DFT results

According to DFT-LDA, MnRu2CoGe2 (P3m1) has a net spin moment of 0.67 μ_B/atom.
According to DFT (PBE), ZnSiO3 (C2/m) (uniaxial [010] strain of +1%) (remark: doubtful) has a harmonic mean of the directional hole effective masses of 1.126 m0.
At the HSE06@PBE level, Cd4ZnSeS4 (Cm) (uniaxially strained by +2.4% along [010], zero transverse strain) shows a computed lowest direct bandgap of 1.944 eV.
As measured, CdVO3 (Pnma) has a net moment of 0.2 μB/atom (roughly, at 2 K, by SQUID magnetometry, on a polycrystal). According to HSE06 hybrid DFT, CdVO3 (P4mm) has a net spin moment of 0.20 μ_B/atom.
According to DFT (PBEsol), karrooite (MgTi2O5) (+1% (100) biaxial strain) (remark: doubtful) has a harmonic mean of the directional hole effective masses of 1.092 m0.
According to EAM (force field), Co6PtNi (P-6m2) (uniaxial [0001] strain of -1.6%) has a strain energy per atom of 2.555 meV atom⁻¹ and a uniaxial stress σ (positive in tension) of -4.507 GPa.
According to DFT (PBE), TiO2 (C222_1) has a lowest Γ-point phonon frequency excluding acoustic modes (imaginary reported as negative) of 14.93 cm-1.
In experiments on RuAl (Pm-3m) at ambient pressure, the volume is 13.39 Å³/atom (diffraction). According to DFT-LDA, B2 RuAl (Pm-3m) (under 5 GPa) has a mean atomic volume of 12.6 Å^3/atom.
At the DFT (PBEsol) level, Li3Cd (Fm-3m) shows an average DOS within approximately ±0.2 eV of the Fermi level of 0.450 states/eV per atom and a Fermi-surface average of vF of 7.806 10⁵ m/s.
At the DFT-LDA level, Sc3AlGe (Pm-3m) shows a K0 of 69 GPa.
According to DFT (PBEsol), ordered In1.5Ga0.5O3 (R3) (remark: doubtful: it includes the strain energy of another functional's geometry) has a ΔEf of -1.68 eV per atom.
According to r²SCAN+D3(BJ), ordered AlSe0.75S0.25 (P3m1) has a harmonic mean of the directional hole effective masses of 0.547 m0.